Task: estimate the DFT-PBE result for Zn$_{2}$SSe (space group P3m1).
Answer: bulk modulus B 62 GPa

Q: What does DFT (r2SCAN) give for Nb$_{2}$Cd$_{3}$P$_{4}$ (space group P$\bar{4}$3m) (same cell size and shape as Nb$_{2}$Cd$_{3}$As$_{4}$)?
A: The calculated E$_{gap}$ is 0.0 eV.

Task: estimate the DFT (LDA) result for WZrS3Se (space group P3m1).
Answer: formation enthalpy -1.1 eV/atom

Task: estimate the MACE-MPA-0 (machine-learned potential) result for Ta$_{3}$NbRu$_{4}$ (space group I4/mmm) (+3.6% [001] uniaxial strain).
Answer: strain energy per atom 19.83 meV/atom and uniaxial stress (tension positive) 10.64 GPa

Task: estimate the DFT-PBEsol result for one-dimensional long-period superstructure PdCu$_{3}$ (space group P4/mmm) (4.5 GPa).
Answer: average DOS within approximately ±0.4 eV of the Fermi level 0.296 states/eV per atom

Q: What does hybrid DFT (HSE06) give for MnSnTa$_{2}$O$_{8}$ (space group C2/m) (AFM, alternating (010) planes)?
A: The net magnetization is 0.0 μB/atom.

Q: What does DFT-PBE give for Si$_{4}$GeC$_{3}$ (space group P$\bar{4}$3m) (+2% (001) biaxial strain)?
A: The calculated E$_{gap}$ is 0.0 eV.

Q: What does DFT (LDA) give for TiSi (space group Cmmm) (+1% [100] uniaxial strain)?
A: The softest optical mode frequency at q = 0 (negative if unstable) is 145.8 cm-1.

Q: What does PET-MAD-S 1.6 (machine-learned potential) give for Ag$_{5}$Bi$_{3}$Sb$_{4}$ (space group Pmm2)?
A: The volume is 25 Å³/atom.

Task: estimate the DFT-PBEsol result for W$_{5}$Ge$_{3}$ (space group I4/mcm).
Answer: average DOS within approximately ±0.4 eV of the Fermi level 0.598 states/eV per atom

Q: What does DFT (r2SCAN) give for HfZrTa$_{3}$NbC$_{6}$ (space group Cm) (uniaxial [001] strain of +2.25%, laterally clamped)?
A: The avg. NN distance r$_{NN}$ is 2.236 angstrom, the shortest Nb–X distance (X in the first shell) is 2.231 angstrom and the maximum distance from Nb to its first-shell neighbors is 2.326 angstrom.

Task: estimate the DFT-PBE result for Heusler TaRu2Al (space group Fm-3m).
Answer: average DOS within approximately ±0.2 eV of the Fermi level 0.031 states/eV per atom

Task: estimate the DFT-PBE result for PdSn$_{4}$ (space group Ccce) (-2.25% (100) biaxial strain).
Answer: average DOS within approximately ±0.2 eV of the Fermi level 0.347 states/eV per atom, strain energy per atom 8.042 meV/atom and mean biaxial stress (tension positive) -2.342 GPa

Task: estimate the DFT-PBE result for Ta3Mo2VC6 (space group Pm) (-1.5% biaxial strain in the (100) plane).
Answer: a 5.482 angstrom, b 3.061 angstrom, lattice constant c 7.472 angstrom, ρ 11.36 g cm⁻³, avg. NN distance r$_{NN}$ 2.135 angstrom and shortest C–X distance (X in the first shell) 2.047 angstrom

Q: What does DFT (r2SCAN) give for rhombohedral Sb (uniaxial [1$\bar{1}$00] strain of -2.25%, laterally clamped) (remark: without LO-TO splitting)?
A: The top zone-centre optical mode is 157 cm-1.
In experiments on unstrained Sb (rhombohedral beta-phase (grey arsenic type), R-3m), the highest zone-centre phonon is 149.2 cm⁻¹ (Raman spectroscopy).

Task: estimate the DFT (LDA) result for WMoO$_{6}$ (space group Pmm2) (+1.5% (010) biaxial strain) (remark: doubtful: the gap is so narrow that the bands may be crossed or inverted).
Answer: calculated E$_{gap}$ 0.1 eV

Q: What does vdW-DF-cx give for Zn2NI (space group P3m1)?
A: The Hill-averaged shear modulus G$_{H}$ is 20.03 GPa, the VRH Young's modulus is 53.28 GPa, the single-crystal elastic constant C11 is 135.2 GPa, the single-crystal elastic constant C12 is 49.18 GPa and the single-crystal elastic constant C13 is 15.07 GPa.

Task: estimate the DFT-PBEsol result for AlSb (space group P63/mmc).
Answer: average DOS within approximately ±0.2 eV of the Fermi level 0.396 states/eV per atom, avg. Fermi velocity v$_{F}$ 7.378 10⁵ m/s and E − E$_{ZB}$ 120.6 meV/atom

Task: estimate the DFT (r2SCAN) result for C-type Y$_{2}$O$_{3}$ (-1.2% (001) biaxial strain).
Answer: strain energy per atom 3.236 meV/atom and mean biaxial stress (tension positive) -2.747 GPa

Task: estimate the GW (G0W0@PBE) result for ZnSiN$_{2}$ (space group P3m1).
Answer: calculated E$_{gap}$ 1.7 eV

Q: What does DFT-PBEsol give for PbSi5Ge6 (space group P3m1) (remark: doubtful: it includes the strain energy of another functional's geometry)?
A: The formation enthalpy is 0.1 eV/atom.

Task: estimate the vdW-DF-cx result for ZnGeN$_{2}$ (space group P$\bar{6}$m2).
Answer: average DOS within approximately ±0.2 eV of the Fermi level 0.365 states/eV per atom and avg. Fermi velocity v$_{F}$ 3.265 10⁵ m/s

Task: estimate the DFT-PBEsol result for Al$_{2}$O$_{3}$ (space group R$\bar{3}$).
Answer: a 4.832 angstrom, lattice constant c 13.49 angstrom, ρ 3.724 g cm⁻³, avg. NN distance r$_{NN}$ 1.861 angstrom, shortest O–X distance (X in the first shell) 1.845 angstrom and maximum distance from O to its first-shell neighbors 2.017 angstrom
As measured, Al2O3 (phase not stated) has a density of 3.99 g/cm³ (298 K).

Q: What does PBE+rVV10L give for a sheet of Bi2Te2Se (-0.75% biaxial strain in its plane)?
A: The electron affinity (EA) is 4.5 eV.

Task: estimate the DFT-PBE result for SnAl$_{2}$ (space group Immm) (4 GPa).
Answer: a 3.035 angstrom, b 3.876 angstrom, lattice constant c 9.957 angstrom, ρ 4.895 g cm⁻³, avg. NN distance r$_{NN}$ 2.874 angstrom and shortest Sn–X distance (X in the first shell) 3.035 angstrom

Q: What does PBE+U give for Cs$_{2}$Mn$_{3}$SnF$_{12}$ (space group R$\bar{3}$m)?
A: The formation enthalpy is -3.0 eV/atom.

Q: What does GW (G0W0@PBE) give for InBN2 (space group P3m1)?
A: The calculated E$_{gap}$ is 1.6 eV.

Task: estimate the DFT-PBEsol result for CuNbO$_{3}$ (space group R$\bar{3}$c) (6 GPa).
Answer: calculated E$_{gap}$ 0.4 eV
As measured, CuNbO3 (C2/m) at ambient pressure has a band gap of 2.0 eV (approximate value).

Task: estimate the HSE06@PBE result for Sr$_{2}$AlNbO$_{6}$ (space group P4/mmm).
Answer: calculated direct band gap 3.084 eV

Task: estimate the DFT-PBE result for RuCo$_{3}$Si$_{8}$ (space group R$\bar{3}$m) (+2.4% [1$\bar{1}$00] uniaxial strain).
Answer: average Poisson strain -0.871 %

Task: estimate the GFN1-xTB (tight binding) result for SnSiGe$_{2}$ (space group P3m1) (+1.5% [1$\bar{1}$00] uniaxial strain).
Answer: volume 26 Å³/atom

Task: estimate the vdW-DF-cx result for HfZr$_{3}$WC$_{5}$ (space group R3m) (+1.5% [11$\bar{2}$0] uniaxial strain).
Answer: average DOS within approximately ±0.2 eV of the Fermi level 0.232 states/eV per atom